First-principles data

[vdW-DF-cx] B1 gadolinium arsenide: atomic volume = 24.7 Å^3/atom [experiment: volume 25.08 Å³/atom (diffraction)]
[DFT (PBE)] calcite-type zinc carbonate: atomic volume = 9.8 Å^3/atom [experiment: volume 9.39 Å³/atom (diffraction)]
[SCAN] ZnNa2Ge2S6 (space group Cc): atomic volume = 23.0 Å^3/atom [experiment: volume 22.68 Å³/atom (293 K, diffraction)]
[HSE06 hybrid DFT] B33 HfPt (space group Cmcm): atomic volume = 18.6 Å^3/atom [experiment: HfPt (Pm-3m): volume 16.85 Å³/atom (diffraction)]
[RPBE] pyrite FeS2 (space group Pa-3): atomic volume = 13.5 Å^3/atom [experiment: volume 13.24 Å³/atom (diffraction)]
[r2SCAN meta-GGA] CeS (space group Fm-3m): atomic volume = 24.5 Å^3/atom [experiment: volume 24.11 Å³/atom (diffraction)]
[optB88-vdW] Ag2GeS3 (space group Cmc21): atomic volume = 22.8 Å^3/atom [experiment: volume 22.06 Å³/atom (diffraction)]
[DFT (PBEsol)] europium (space group Im-3m): atomic volume = 38.0 Å^3/atom
[AM05] trirutile-type nickel tantalate: atomic volume = 11.2 Å^3/atom [experiment: volume 11.33 Å³/atom (diffraction)]
[DFT (PBEsol)] PrH2 (space group Fm-3m): atomic volume = 13.8 Å^3/atom [experiment: volume 13.80 Å³/atom (diffraction)]
[PBE0] wolframite-type MgWO4 (space group P2/c): atomic volume = 10.9 Å^3/atom [experiment: volume 11.00 Å³/atom (diffraction)]
[DFT (PBE)] RbPb2Br5 (space group I4/mcm): atomic volume = 35.2 Å^3/atom [experiment: volume 32.05 Å³/atom (diffraction)]
[DFT (PBE)] Ir2Gd (space group Fd-3m): atomic volume = 18.4 Å^3/atom [experiment: volume 17.93 Å³/atom (diffraction)]
[rev-vdW-DF2] strontium magnesium fluoride (space group P21): atomic volume = 13.4 Å^3/atom [experiment: volume 13.31 Å³/atom (298 K, diffraction)]
[r2SCAN meta-GGA] NaSmP2S6 (space group P21/c): atomic volume = 22.3 Å^3/atom [experiment: volume 21.80 Å³/atom (diffraction)]
[r²SCAN+U] alpha-MnMoO4 (space group C2/m): atomic volume = 14.4 Å^3/atom [experiment: volume 14.23 Å³/atom (diffraction)]
[r2SCAN meta-GGA] cesium chromate (space group Pnma): atomic volume = 21.3 Å^3/atom [experiment: volume 20.71 Å³/atom (diffraction)]
[r2SCAN meta-GGA] In2BP3O12 (space group P63/m): atomic volume = 12.6 Å^3/atom [experiment: volume 12.42 Å³/atom (293 K, diffraction)]
[r2SCAN meta-GGA] gadolinium hexaboride (space group Pm-3m): atomic volume = 9.9 Å^3/atom [experiment: volume 9.93 Å³/atom (diffraction)]
[r2SCAN meta-GGA] paraelectric antimony sulfoiodide: atomic volume = 32.0 Å^3/atom [experiment: volume 29.49 Å³/atom (diffraction)]
[optB86b-vdW] B2 IrAl (space group Pm-3m): atomic volume = 13.5 Å^3/atom
[AM05] CuBaTeF (space group P4/nmm): atomic volume = 22.3 Å^3/atom
[BEEF-vdW] GaZr2 (space group I4/mcm): atomic volume = 20.6 Å^3/atom [experiment: volume 20.39 Å³/atom (diffraction)]
[HSE06 hybrid DFT] Ruddlesden-Popper Zr2Ba3S7 (space group P42/mnm): atomic volume = 26.7 Å^3/atom [experiment: volume 26.32 Å³/atom (153 K, diffraction)]